DFT results

| Compound | Space group | Case | Theory | Remark | Calculated energy gap [eV] | measured |
|---|---|---|---|---|---|---|
| ScGaN2 | P4/nmm | on the lattice of ScAlN2 | LMBJ | - | 1.43 | - |
| LaPt2Al2 | I4/mmm | - | r²SCAN+SOC | - | 0.00 | - |
| orthorhombic Ag3Sn | - | +1.5% uniaxial strain along [010], other dimensions held | HSE06 | - | 0.00 | unstrained Ag3Sn (Pmmn): band gap = 0 eV (a metal, no gap) |
| In2GaBi3 | I-4m2 | - | HSEsol | - | 0.00 | - |
| NaY2AgSe4 | P2/m | - | r²SCAN0 | - | 3.47 | - |
| Sc4Zr | I4/m | - | HSE06 | - | 0.00 | - |
| Sc2Ni3Pt | R-3m | - | LDA | - | 0.00 | - |
| In4GaAs5 | Imm2 | -3% uniaxial strain along [100] | PBEsol | - | 0.00 | In0.8Ga0.2As (alloy, zinc blende, F-43m): band gap = 0.56 eV (film, 77 K, photoluminescence) |
| ScGa2N3 | Immm | on the lattice of ScIn2N3 | HSE06 | - | 1.28 | - |
| Ag2CdGeS4 | I-42m | - | HSE06 | - | 1.67 | Ag2CdGeS4 (orthorhombic): band gap = 2.32 eV |
| Tl2ZrF6 | P-3m1 | +1% biaxial strain in the (0001) plane | HISS | - | 6.46 | - |
| BaMgAg2V2O8 | P-3 | - | HSE06 | - | 4.37 | - |
| NaNbO2 | P6_3/mmc | - | HSE06@PBE | - | 2.16 | - |
| Rb2CaCl2I2 | I4/mmm | - | HSE06 | - | 5.24 | - |
| In2Sn2BiSb | P-4m2 | - | r2SCAN | - | 0.00 | - |
| LaNiCuSi | P6_3mc | - | PBEsol+DMFT | - | 0.00 | - |
| Ir3Au | Cmmm | on the lattice of Pt3Au | TM | - | 0.00 | - |
| PdAu | R-3m | - | BLYP | - | 0.00 | - |
| lanthanum tantalate | I4_1/a | - | GW (G0W0@r²SCAN) | - | 6.98 | - |
| KCuH2 | C2/m | +3% uniaxial strain along [001] | HSE06 | - | 2.25 | - |
| InSbSeTe2 | C2/m | on the lattice of BiSbSeTe2 | HSE12s | - | 0.37 | - |
| TiAlSi | P-62m | on the lattice of ScAlSi | optB88-vdW | - | 0.00 | - |
| BaPdZn2Al | Imm2 | at 2 GPa | HSE12s | - | 0.00 | - |
| AgGa2AsS2 | I-4m2 | - | PBEsol | doubtful: the gap is so narrow that the bands may be crossed or inverted | 0.11 | - |